Simulation summary

## β-GaS in P63/mmc
PET-MAD-S 1.6+D3(BJ) (machine-learned potential) results
atomic volume: 21.4 Å³/atom
experiment: volume = 21.57 Å³/atom (diffraction)

## C40 TaSi2 in P6222
PET-OMat-S (machine-learned potential) results
atomic volume: 14.7 Å³/atom
experiment: volume = 14.47 Å³/atom (diffraction)